Calculated properties

At the LAK level, hcp hafnium (space group P6_3/mmc, no. 194) shows a K_0 of 112 GPa. When Hf (P63/mmc) is measured, the bulk modulus is 109 GPa (hcp).
At the r2SCAN+D4 level, nickel orthosilicate (space group Fd-3m, no. 227) shows a K_0 of 237 GPa. Experiment gives it a bulk modulus of 223 GPa (powder X-ray diffraction under hydrostatic pressure).
At the revPBE+D3, Reuss's bound, as under hydrostatic pressure level, aragonite-type strontium carbonate shows a K_0 of 55 GPa. Experimentally, it has a bulk modulus of 59 GPa (strontianite (aragonite type), single crystal, 298 K, adiabatic, aggregate from single-crystal stiffnesses, Brillouin spectroscopy).
At the BEEF-vdW level, tantalum (space group Im-3m, no. 229) shows a K_0 of 197 GPa. In the lab, it shows a bulk modulus of 191 GPa (bcc).
According to HSEsol, alpha-boron suboxide has a K_0 of 245 GPa. Experimentally, it has a bulk modulus of 228 GPa.
At the LAK, under hydrostatic pressure level, tetragonal barium molybdate shows a K_0 of 67 GPa. Experimentally, it has a bulk modulus of 56 GPa (scheelite, high-pressure synchrotron powder X-ray diffraction).
At the revTPSS level, NaCrSi2O6 (space group C2/c, no. 15) shows a K_0 of 120 GPa. In the lab, it shows a bulk modulus of 127.5 GPa (single crystal, single-crystal X-ray P-V data to 9.28 GPa).
At the PBE+D3 level, hcp ruthenium shows a K_0 of 336 GPa. When it is measured, the bulk modulus is 320.8 GPa (298 K, isothermal).
According to r²SCAN, PbAlO(BO3) (space group Pnma, no. 62) has a K_0 of 86 GPa.
At the optB86b-vdW level, half-Heusler ZrNiSn (space group F-43m) shows a K_0 of 129 GPa.
At the LAK level, zinc gallate spinel shows a K_0 of 192 GPa. Measurements on it find a bulk modulus of 233 GPa (spinel).
According to BLYP, under hydrostatic pressure, chalcopyrite ZnGeP2 (space group I-42d) has a K_0 of 62 GPa. In experiments on it, the bulk modulus is 79 GPa (energy-dispersive x-ray diffraction in a diamond anvil cell).
At the vdW-DF2 level, Cr (space group Im-3m) shows a K_0 of 165 GPa. Measurements on Cr (Im-3m) find a bulk modulus of 160 GPa (298 K).
According to r2SCANh, Reuss's bound, as under hydrostatic pressure, titanium(III) oxychloride (space group Pmmn, no. 59) has a K_0 of 14 GPa. When it is measured, the bulk modulus is 31 GPa (orthorhombic layered oxyhalide, ambient-pressure phase, 300 K, synchrotron x-ray powder diffraction).
At the MS2, Reuss's bound, as under hydrostatic pressure level, aluminum tungstate (space group Pbcn, no. 60) shows a K_0 of 52 GPa.
According to HSE, monoclinic ZrO2 (space group P21/c) has a K_0 of 208 GPa. Measurements on it find a bulk modulus of 210 GPa (ZrO2 type, 7-coordinated).
At the RPBE level, zirconium dodecaboride (space group Fm-3m, no. 225) shows a K_0 of 226 GPa. Measurements on it find a bulk modulus of 234 GPa (from elastic constants measured at low temperature).
According to BEEF-vdW, tetragonal titanium beryllide has a K_0 of 129 GPa. Measurements on it find a bulk modulus of 136 GPa (ceramic, ultrasonic velocity).
At the revPBE level, vanadium (space group Im-3m, no. 229) shows a K_0 of 176 GPa. When it is measured, the bulk modulus is 162 GPa.
According to revPBE, NiO (space group Fm-3m) has a K_0 of 179 GPa. Measurements on it find a bulk modulus of 196 GPa (NaCl type).
According to r2SCAN+rVV10, α-BeH2 (space group Ibam) has a K_0 of 29 GPa.
According to r2SCAN, under hydrostatic pressure, manganese tungstate (space group P2/c, no. 13) has a K_0 of 137 GPa. As measured, it has a bulk modulus of 131 GPa (single crystal, high-pressure single-crystal diffraction of Macavei and Schulz).
According to BLYP, rhombohedral boron carbide has a K_0 of 215 GPa. Experiment gives it a bulk modulus of 243 GPa (rhombohedral boron carbide, single crystal, single-crystal synchrotron XRD in diamond anvil cell to 74 GPa).
At the GGA-PBEsol level, chalcopyrite zinc silicon phosphide (space group I-42d, no. 122) shows a K_0 of 93 GPa. As measured, it has a bulk modulus of 97.5 GPa (powder).
According to PBE0, alpha-titanium (space group P6_3/mmc, no. 194) has a K_0 of 130 GPa. In the lab, Ti (P63/mmc) shows a bulk modulus of 107 GPa (hcp, polycrystal).
According to PET-MAD, Reuss's bound at 300 K, on a structure that the potential relaxed and DFT didn't, rutile tin dioxide (space group P4_2/mnm, no. 136) has a K_0 of 190 GPa. As measured, it has a bulk modulus of 218 GPa (rutile, K' fixed at 7).
According to revTPSS, K2Hg(CN)4 (space group Fd-3m) has a K_0 of 14 GPa.
According to revPBE, tetragonal barium tungstate has a K_0 of 48 GPa. In the lab, BaWO4 (I41/a) shows a bulk modulus of 52 GPa (scheelite, 300 K, powder x-ray diffraction under pressure).
At the GGA-PBE level, B2 CuZn shows a K_0 of 116 GPa. Measurements on it find a bulk modulus of 116.2 GPa (from measured elastic constants).
According to vdW-DF2, L12 scandium trialuminide has a K_0 of 77 GPa. When ScAl3 (Pm-3m) is measured, the bulk modulus is 91.5 GPa (L12 ordered cubic, 298 K).
At the HSE06+D3 level, PbBi2S4 (space group Pnma) shows a K_0 of 60 GPa. In experiments on it, the bulk modulus is 43.9 GPa (galenobismutite, single crystal, single-crystal X-ray diffraction).
According to optB88-vdW, under hydrostatic pressure, chalcopyrite copper gallium sulfide has a K_0 of 77 GPa. Experimentally, it has a bulk modulus of 96 GPa (chalcopyrite).